the Rh-Sn compound RhSn (#191) was studied in DFT (r2SCAN), where its average volume per atom equals 19.4 Å³/atom. When RhSn (P213) is measured, the volume is 16.92 Å³/atom (diffraction).
Within r2SCAN+rVV10, the lead copper tin telluride PbCu2SnTe3 (#62) is found to have an average volume per atom of 28.7 Å³/atom.
Within r2SCAN+rVV10, the Na-Sr-Pt compound NaSrPt2 (#187) is found to have an average volume per atom of 25.4 Å³/atom.
MgHF (#12) was studied in hybrid DFT (HSE06), where its average volume per atom equals 15.3 Å³/atom.
CdB21N21 (#174) was studied in r2SCAN+D4, where its average volume per atom equals 11.6 Å³/atom.
the zirconium chloride ZrCl4 (#13) was studied in r2SCAN+rVV10, where its average volume per atom equals 27.2 Å³/atom. Experiment gives it a volume of 27.82 Å³/atom (diffraction).
Within DFT (r2SCAN), Na2TeO4 (#12) is found to have an average volume per atom of 13.1 Å³/atom. In the lab, Na2TeO4 (Pbcn) shows a volume of 13.22 Å³/atom (diffraction).
Within r2SCAN+rVV10, ReBa3N4I (#11) is found to have an average volume per atom of 23.6 Å³/atom.
the Ni-Pt-Cu compound NiPt2Cu (#123) was studied in DFT (r2SCAN), where its average volume per atom equals 13.3 Å³/atom.
TiSCl (Pmmn) was studied in HSE06+D3, where its average volume per atom equals 20.0 Å³/atom.
Within DFT (r2SCAN), Mg2Zn (I4/mmm) is found to have an average volume per atom of 19.1 Å³/atom.
Within DFT (PBEsol), SrSb2Te (P4/mmm) is found to have an average volume per atom of 28.6 Å³/atom.
Within r2SCAN+rVV10, SbIO6 (#146) is found to have an average volume per atom of 13.8 Å³/atom.
the magnesium iridium hydride MgIrH3 (#63) was studied in DFT (PBEsol), where its average volume per atom equals 8.5 Å³/atom.
the Na-Ba compound Na2Ba (#180) was studied in DFT (r2SCAN), where its average volume per atom equals 49.1 Å³/atom. When Na2Ba (P63/mmc) is measured, the volume is 47.33 Å³/atom (diffraction).
RbSc(SO4)2 (P-3) was studied in DFT (r2SCAN), where its average volume per atom equals 15.2 Å³/atom.
Hf2ZrSe6 (P-31m) was studied in DFT (r2SCAN), where its average volume per atom equals 26.7 Å³/atom.
Within DFT (r2SCAN), Sr2O2F2 (#12) is found to have an average volume per atom of 15.1 Å³/atom.
Within DFT (PBEsol), the cesium lithium phosphide Cs2Li5P2 (#164) is found to have an average volume per atom of 24.9 Å³/atom.
the potassium platinum phosphide KPtP (#187) was studied in DFT (r2SCAN), where its average volume per atom equals 23.9 Å³/atom.
the potassium nickel fluoride K2NiF6 (#225) was studied in DFT (r2SCAN), where its average volume per atom equals 14.4 Å³/atom.
LiInI2 (R-3m) was studied in r2SCAN+rVV10, where its average volume per atom equals 33.4 Å³/atom.
Within DFT (r2SCAN), the sodium actinium copper antimonide NaAcCu2Sb2 (#164) is found to have an average volume per atom of 25.1 Å³/atom.
Within DFT (r2SCAN), the Ta-Ni-Ru compound Ta2Ni2Ru (#139) is found to have an average volume per atom of 14.0 Å³/atom.
Within DFT (r2SCAN), TaPbSbO6 (#149) is found to have an average volume per atom of 14.7 Å³/atom.
Within rev-vdW-DF2, the strontium nitride SrN2 (#139) is found to have an average volume per atom of 15.0 Å³/atom.
Rb2BF6H (#160) was studied in r2SCAN+rVV10, where its average volume per atom equals 16.9 Å³/atom.
Within DFT (r2SCAN), Pd2OCl2 (#141) is found to have an average volume per atom of 20.0 Å³/atom.
Sn2Sb2Te3Se2 (#164) was studied in r2SCAN+rVV10, where its average volume per atom equals 30.4 Å³/atom.
Au2TlPb (P-6m2) was studied in DFT (PBEsol), where its average volume per atom equals 24.3 Å³/atom.
the cesium beryllium arsenide Cs4BeAs2 (#166) was studied in DFT (r2SCAN), where its average volume per atom equals 43.5 Å³/atom.
Within DFT (r2SCAN), NaOH·H2O (#9) is found to have an average volume per atom of 9.0 Å³/atom.